Q: What does revPBE give for Fe6SnAs (P-6m2) (-3% biaxial strain in the (0001) plane)?
A: The net magnetic moment μ is 1.74 μ_B/atom.

Q: What does PBEsol give for chalcopyrite NaPN2 (I-42d, No. 122) (under biaxial strain of -1.6% in the (001) plane)?
A: The ε_s is 9.3.

Task: estimate the PBEsol result for Ba2ZrPbO6 (P4/mmm) (remark: doubtful).
Answer: hole conductivity effective mass (directional harmonic mean) 0.852 m0

Q: What does PBE+U give for K2NiO2 (I4/mmm) (-1% biaxial strain in the (001) plane)?
A: The net magnetic moment μ is 0.40 μ_B/atom.

Task: estimate the GFN1-xTB (tight binding) result for h-BN (P63/mmc, No. 194) (relaxed from P63/mmc).
Answer: calculated direct gap E_g,dir 3.349 eV
When BN (hexagonal (h-BN), P63/mmc) is measured, the smallest direct gap is 6.4 eV (film, 300 K, photocurrent spectroscopy).

Task: estimate the r2SCAN result for body-centered cubic Ta.
Answer: mean atomic volume 18.2 A^3/atom
In experiments on it, the volume is 18.01 Å³/atom (diffraction).

Task: estimate the PET-OMAD-S (machine-learned potential) result for WZr3Te8 (Imm2, No. 44) (remark: doubtful: it includes the strain energy of another functional's geometry).
Answer: formation energy from the elements -0.58 eV per atom

Q: What does PBEsol give for beta-Ge3N4 (under biaxial strain of -1.2% in the (0001) plane)?
A: The unit cell dimension a is 7.997 angstrom, the c-axis length is 3.117 angstrom, the D_calc is 5.269 g/cc, the mean NN distance is 1.835 angstrom, the smallest first-neighbour distance of nitrogen is 1.829 angstrom and the longest N–neighbour distance in the first coordination sphere is 1.847 angstrom.
In experiments on unstrained Ge3N4 (P63/m), a = 8.032 Å (powder diffraction). In experiments on unstrained Ge3N4 (rhombohedral, R-3), the density is 5.25 g/cm³ (pycnometry).

Q: What does PBEsol give for GeSiS2Se2 (C2, No. 5) (-0.5% uniaxial deformation along [001])?
A: The calculated energy band gap is 1.36 eV.

Task: estimate the PET-OMAD-S (machine-learned potential) result for Hf2Zr3N5 (R-3m).
Answer: bulk elastic modulus 251 GPa

Task: estimate the LDA result for Zn2GaAl3O8 (Cm, No. 8) (under biaxial strain of -3% in the (010) plane).
Answer: electron band mass 0.33 m0

Task: estimate the SevenNet-0 (machine-learned potential) result for SnGeCO (R3m, No. 160) (remark: without LO-TO splitting).
Answer: maximum zone-center phonon frequency (no LO-TO splitting) 548 cm⁻¹

Task: estimate the AM05 result for LaLuAl2O6 (R32, No. 155) (remark: doubtful: it includes the strain energy of another functional's geometry).
Answer: formation energy from the elements -3.26 eV per atom

Q: What does PBE0 give for In3GaTeSe3 (P3m1) (-1% uniaxial strain along [11-20])?
A: The calculated direct gap E_g,dir is 1.720 eV.

Task: estimate the HSE06@PBE result for Ca2BiNbO6 (Amm2, No. 38) (same cell size and shape as Sr2BiNbO6).
Answer: calculated direct gap E_g,dir 4.490 eV

Q: What does PBEsol give for LaSbTi2O6 (R3, No. 146) (remark: doubtful)?
A: The mean atomic volume is 12.0 A^3/atom.